{"formula": "tetragonal Al2 As1 P1", "sg": "#115", "xc": "PET-OMat-S (machine-learned potential)", "VRH shear modulus G [GPa]": 42.58, "Young's modulus (Voigt–Reuss–Hill average) [GPa]": 107.1, "elastic modulus C11 [GPa]": 139.3, "elastic modulus C12 [GPa]": 28.22, "elastic modulus C13 [GPa]": 54.18, "elastic modulus C33 [GPa]": 112.7}
{"formula": "PbGe4", "sg": "I-4m2", "case": "+1.2% biaxial strain in the (001) plane", "xc": "PBEsol", "remark": "doubtful", "DOS near EF (about ±0.2 eV) [states/eV per atom]": 0.126}
{"formula": "Si7C4Ge3", "sg": "Cm", "xc": "vdW-DF-cx", "remark": "doubtful: it includes the strain energy of another functional's geometry", "ΔHf [eV/atom]": 0.17}
{"formula": "tetragonal Cu1 O6 Pb2 Te1", "sg": "#87", "xc": "PBEsol", "remark": "doubtful: the gap is so narrow that the bands may be inverted", "direction-averaged hole mass mh (harmonic mean) [m0]": 1.107}
{"formula": "cubic Fe1 Ni1", "sg": "#221", "expt.": "Fe1 Ni1 (alloy, Fm-3m): ordered moment 2.6 μB (for Fe, neutron diffuse scattering)", "xc": "LDA", "DOS near EF (about ±0.2 eV) [states/eV per atom]": 1.570, "spin polarization ratio near the Fermi energy [%]": -83.58, "maximum site-projected spin moment [μ_B]": 2.623}
{"formula": "trigonal Au3 Cs1 O2", "sg": "#164", "xc": "PBE", "calculated density [g cm⁻³]": 7.230, "average nearest-neighbor distance [Å]": 2.355, "lattice parameter along the a axis [Å]": 6.177, "mean distance between the gold site and the 2 closest atoms [Å]": 2.042}
{"formula": "tetragonal Al2 Lu1 O6 Y1", "sg": "#123", "case": "under an applied pressure of 4 GPa", "xc": "WC", "direction-averaged hole mass mh (harmonic mean) [m0]": 0.727}
{"formula": "Pb2CGe", "sg": "Cm", "xc": "PET-MAD-S 1.6 (machine-learned potential)", "cell volume per atom [Å³ per atom]": 24.5}
{"formula": "hexagonal silicon carbide", "sg": "#187", "xc": "PET-OMat-S (machine-learned potential)", "energy relative to the Cm phase [meV per atom]": 1048}
{"formula": "CoNiSi4", "sg": "R-3m", "case": "-1.5% uniaxial strain along [0001]", "xc": "PW91", "cell volume per atom [Å³ per atom]": 13.1}
{"formula": "rhombohedral Al2 Co2 Cu1", "sg": "#166", "case": "-3.6% (0001) biaxial strain, out-of-plane dimension fixed", "xc": "PBE", "remark": "doubtful", "distance from cobalt to the closest atom in its first coordination shell [Å]": 2.426}
{"formula": "trigonal hafnium ditelluride", "sg": "#164", "case": "+2% (0001) biaxial strain", "xc": "PBE+D3(BJ)", "remark": "without LO-TO splitting", "highest Γ-point phonon frequency [cm⁻¹]": 179}
{"formula": "WMoSe4", "sg": "P-6m2", "case": "+1.6% biaxial strain in the (0001) plane, other dimensions held", "xc": "GFN1-xTB (tight binding)", "remark": "doubtful: it relaxed to a cell whose proportions differ from the given one's by over 8%", "frequency of the lowest Γ-point optical mode (negative values denote imaginary frequencies) [cm⁻¹]": 17.58}
{"formula": "trigonal Cl6 Cu1 Rb2 Sb1", "sg": "#164", "case": "under an applied pressure of 1.5 GPa", "xc": "PBEsol", "volumetric strain [%]": -6.708}
{"formula": "lithium fluoride", "case": "uniaxial strain ∥ [001]: +1%", "xc": "PBEsol", "E_strained − E_unstrained [meV per atom]": 0.237, "uniaxial stress (tension positive) [GPa]": 0.963}
{"formula": "D023 Pd3Tl", "case": "+0.5% (110) biaxial strain", "xc": "PET-OMAD-S (machine-learned potential)", "E_strained − E_unstrained [meV per atom]": 0.456, "average of the two in-plane principal stresses (tension taken as positive) [GPa]": 0.911}